First-principles data

We ran LDA on Al₂NP (space group P4̄m2) and found that its calculated E_gap is 1.24 eV.
We ran PBE on Pb₄SSeTe₂ (space group P2/m) (remark: doubtful) and found that its electron effective mass is 0.14 mₑ.
When LiCuInS₃ (space group Imm2) is calculated with PBE, the atomic volume is 19.3 Å³ per atom.
When Al₄SbN₃ (space group Cm) is calculated with optB88-vdW, the density of states within about 0.2 eV of the Fermi energy is 0.255 states/eV per atom.
We ran GFN1-xTB (tight binding) on CoNiSi₂ (space group Pmn2₁) ((100)-plane biaxial strain: -2%) and found that its total energy per atom referenced to zero strain is 5.567 meV/atom and its ⟨σ_∥⟩ (tension positive) is -2.977 GPa.
When SnSi7C8 (space group R3m) (+0.5% biaxial strain in the (0001) plane) is calculated with GFN1-xTB (tight binding), the calculated E_gap is 1.87 eV.
When cubic barium zirconium oxide ((111)-plane biaxial strain: +1%) is calculated with PBE, the total energy per atom referenced to zero strain is 2.585 meV/atom and the ⟨σ_∥⟩ (tension positive) is 2.859 GPa.
We ran PBEsol on Fe7Co5Ni2 (space group P2/m) and found that its enthalpy of formation is 0.01 eV/atom.
We ran PET-OMat-S (machine-learned potential) on Mn₆AgAlC₂ (space group P4/mmm) and found that its bulk modulus B_0 is 140 GPa.
When Pd₃Au₃Sn₂ (space group Pmm2) is calculated with SevenNet-l3i5 (machine-learned potential), the lowest q = 0 optical phonon frequency ν_opt (minus sign if imaginary) is 27.72 1/cm.
When titanium(III) nitride ((001)-plane biaxial strain: -4.5%) is calculated with GFN1-xTB (tight binding) (remark: without LO-TO splitting), the ω_max(Γ) is 415 1/cm.
When a 2D slab of Ge₂CO₂ (in-plane ε_xx = ε_yy = -3%) is calculated with PBE+D3(BJ), the IP is 7.53 eV.
When ScCrFeCoO₆ (space group R3) is calculated with PBEsol, the largest atomic spin magnetic moment is 3.635 Bohr magnetons.
When Cr₃Os₅B₂ (space group P4/mbm) is calculated with PBE, the enthalpy of formation is 0.03 eV/atom.
When NbW₃CN₃ (space group Cm) is calculated with PBE, the density of states within about 0.2 eV of the Fermi energy is 0.364 states/eV per atom.
We ran PBE on Zr3Te2S (space group R32) (+1.6% biaxial strain in the (0001) plane) and found that its lowest q = 0 optical phonon frequency ν_opt (minus sign if imaginary) is 110.5 1/cm.
We ran PBE+D3(BJ) on InGa₃TeSe₃ (space group P3m1) ([11̄00], [112̄0] shear strain component = +2.4%) and found that its total energy per atom referenced to zero strain is 1.352 meV/atom and its shear component of the stress tensor is 0.673 GPa.
When a sheet of PbSTe is calculated with HSE06 (remark: doubtful: this k-mesh is coarse for a metal), the work function φ is 5.65 eV.
We ran PBEsol on ZnSc₂O₄ spinel and found that its bulk modulus B_0 is 162 GPa.
When Sc₂YN₃ (space group C2/m) (in the unit cell of Sc₂InN₃) is calculated with PBEsol, the mean nearest-neighbor separation is 2.216 angstrom and the average Y-site bond length (6 nearest neighbors) is 2.318 angstrom.
We ran r2SCAN on WMoPt₃Al₇ (space group P312) ((112̄0)-plane biaxial strain: -4.5%) and found that its density of states within about 0.4 eV of the Fermi energy is 0.382 states/eV per atom, its total energy per atom referenced to zero strain is 59.92 meV/atom and its ⟨σ_∥⟩ (tension positive) is -15.02 GPa.
When Sn₂GeSe₆ (space group P3̄1m) ((0001)-plane biaxial strain: +2.4%) is calculated with r2SCAN+D3(BJ), the atomic volume is 25.9 Å³ per atom.
We ran PBE on LaFeS3 (space group R3m) (at 6 GPa) and found that its atomic volume is 18.0 Å³ per atom.
When KVRe₂O₈ (space group P3̄m1) is calculated with r2SCAN, the calculated band gap on the k-point mesh, which may exceed the true gap (0 if below 0.1 eV) is 0.00 eV.
When BaSrMo2O6 (space group P4/mmm) is calculated with PET-OMat-S (machine-learned potential), the lowest q = 0 optical phonon frequency ν_opt (minus sign if imaginary) is -93.20 1/cm.
We ran PW91 on MgAl (space group R3̄m) (remark: doubtful) and found that its Fermi velocity averaged over the Fermi surface is 11.99 10⁵ m/s.
When MgZnO2 (space group R-3m) (+2.4% biaxial strain in the (0001) plane, other dimensions held) is calculated with MACE-MPA-0 (machine-learned potential), the lowest q = 0 optical phonon frequency ν_opt (minus sign if imaginary) is 133.9 1/cm.
When Al₂AsP (space group Imm2) is calculated with PBEsol, the density of states within about 0.2 eV of the Fermi energy is 0.361 states/eV per atom.
When Mo₃C₂ (space group Pnma) (in the unit cell of Cr₃C₂) is calculated with PBE, the density of states within about 0.4 eV of the Fermi energy is 0.372 states/eV per atom.
We ran GFN1-xTB (tight binding) on wurtzite CuCl (space group P63mc) (+1.6% uniaxial strain along [1-100], other dimensions held) and found that its calculated E_gap is 1.78 eV. In experiments on unstrained CuCl (F-43m), the band gap is 3.4 eV (4 K).
When CuCd2Al (space group Pm) is calculated with PBEsol, the enthalpy of formation is 0.02 eV/atom.
When HfPd5 (space group F-43m) is calculated with PBE, the enthalpy of formation is -0.40 eV/atom.